First-principles data

Crystal, Space group, Case, measured, Functional, Remark, Result
rhombohedral zinc telluride, R-3m, "neutral zinc vacancy, 28-atom cell", -, DFT (LDA), "doubtful: the moment doesn't fit the electron count, so bands are partly filled on this k-mesh", total magnetization of the cell 0.575 μB; largest atomic spin magnetic moment 0.083 μB
rhombohedral HfTeH2, R3m, "neutral hydrogen vacancy (site 2 of 2), 64-atom cell", -, DFT-r2SCAN, -, mean outward displacement of first-shell atoms from the defect site -0.074 Å; largest atomic shift in the host crystal 0.240 Å
orthorhombic Rh-Cu-Ni-Al compound Rh4CuNi3Al4, Amm2, -, -, DFT-r2SCAN, -, computed energy gap 0.00 eV
triclinic yttrium disulfide, P-1, -, -, DFT-HSE06, -, bulk modulus 75 GPa
orthorhombic La-Zn-Al compound LaZnAl(100), Imm2, 6.9 Å film, -, r2SCAN+D4, -, γ_surf 1.25 J/m²
trigonal ordered In0.5Al1.5NAs(11-20), P3m1, 5.5 Å film, -, DFT-PBEsol, -, γ_surf 0.67 J/m²
Li2SrAsH, Cmcm, "(100) surface, 4.2 Å film", -, DFT-PBEsol, -, computed energy gap 1.48 eV
orthorhombic Rh3GeBi2, Cmc21, -, -, DFT-r2SCAN, -, mean atomic volume 19.0 Å³ per atom
hexagonal Ti3Ni3GeSi2(10-10), P-62m, 21.0 Å film, -, DFT-HSE06, -, electron work function 3.53 eV
tetragonal ordered Mg0.4Cd0.2Zn0.4Se(100), I-4m2, 8.2 Å film, -, DFT-HSE06, -, computed minimum direct band gap 2.809 eV
orthorhombic bismuth iron oxide (Bi2Fe4O9), Pbam, "phosphorus-for-oxygen substitution (site 1 of 4), 1 in 18", -, r2SCAN+rVV10, not the ground state, largest atomic spin magnetic moment 4.068 μB
KH2N, P21212, "neutral H vacancy, 32-atom cell", -, DFT-HSE06, doubtful: the result may have an error that comes from the set-up or the analysis, largest atomic spin magnetic moment 0.290 μB
HfTi2Si2, P4/mbm, "(101) surface, 10.5 Å film", -, r2SCAN+SOC, -, density of states within about 0.2 eV of the Fermi energy 0.791 states/eV per atom
orthorhombic Sr3GeO, Imma, "neutral interstitial germanium, 30-atom cell", -, DFT-r2SCAN, -, computed HOMO-LUMO gap 0.000 eV
rhombohedral WSi4C5, R3m, "tin-for-silicon substitution (site 4 of 4), 1 in 16", -, optB88-vdW, doubtful: it includes the strain energy of another functional's geometry, substitution energy E_sub 2.93 eV
triclinic VNICl3, P-1, "atomically thin sheet, 2 layers", -, HLE17, -, conduction band minimum below the vacuum level 7.03 eV
orthorhombic lanthanum zinc aluminum silicide (La2Zn4Al3Si), C222, -, -, DFT-PBEsol, -, density of states within about 0.4 eV of the Fermi energy 0.282 states/eV per atom
ScAl2Si, P4/mmm, "Ga substituting for Al, 1 in 16", -, DFT-r2SCAN, -, lattice parameter a 3.935 Å; c-axis length 4.264 Å; average bond length at the dopant site (12 nearest neighbors) 2.892 Å; relative change in mean atomic volume 0.073 %
tetragonal barium iridium gallium nitride (Ba2IrGaN), P4/mmm, -, -, DFT-r2SCAN, doubtful: the cell's symmetry or starting geometry may have kept it from a lower structure, lattice parameter a 5.872 Å; c-axis length 3.746 Å
triclinic Ca3SiO4Br2, P-1, -, -, PBEsol+D3, doubtful: it includes the strain energy of another functional's geometry, formation energy -2.99 eV/atom
orthorhombic BaAg2GeS4, I222, -, BaAg2GeS4 (I-42m): volume 23.36 Å³/atom (diffraction), DFT-HSE06, -, mean atomic volume 24.0 Å³ per atom
monoclinic calcium aluminum silicide (Ca3Al2Si2), C2/m, -, -, r2SCAN+D3(BJ)-ATM, -, density of states within about 0.4 eV of the Fermi energy 0.279 states/eV per atom
orthorhombic Ru-Al compound RuAl2, Fddd, "tellurium-for-aluminum substitution, 1 in 32", -, DFT (LDA), doubtful, total magnetization of the cell 0.004 μB; largest atomic spin magnetic moment 0.000 μB
HfTaNb2S8, C2/m, "sheet, 2 layers", -, HSE06+D3(BJ), -, electron work function 5.62 eV
hexagonal La-Rh-Sn compound LaRhSn(10-10), P-62m, 12.8 Å film, -, DFT-r2SCAN, -, γ_surf 1.09 J/m²
monoclinic Fe-Pd-Au compound Fe2Pd8Au(110), C2/m, 11.2 Å film, -, DFT-r2SCAN, -, γ_surf 1.77 J/m²
Ir2Rh, -, "(001) film, about 11 Å thick, with Ag for the outermost Rh", -, DFT-PBEsol, -, density of states within about 0.2 eV of the Fermi energy 1.293 states/eV per atom
tetragonal magnesium boronitride, P4/mmm, "calcium-for-magnesium substitution (5-fold site), 1 in 24", -, DFT-r2SCAN, -, lattice parameter a 3.103 Å; c-axis length 7.869 Å; average bond length at the dopant site (5 nearest neighbors) 2.357 Å; relative change in mean atomic volume 1.548 %
Ti3CoIr2Rh3Al3, Imm2, -, -, DFT-r2SCAN, -, bulk modulus 223 GPa
cubic Yb-Ga compound YbGa(110), Pm-3m, 12.4 Å film, -, r2SCAN+D3(BJ), doubtful: it includes the strain energy of another functional's geometry, γ_surf 1.08 J/m²
tetragonal Mg-Zr-Ti compound MgZr2Ti, P4/mmm, "neutral interstitial titanium, 36-atom cell, from the pure elements", -, DFT-PBEsol, -, ΔE_f 2.09 eV
tetragonal Sr-Rh-Au-Ga compound SrRhAuGa2, P4/nmm, "neutral gallium-on-strontium antisite, 30-atom cell", -, DFT-HSE06, -, density of states within about 0.4 eV of the Fermi energy 0.339 states/eV per atom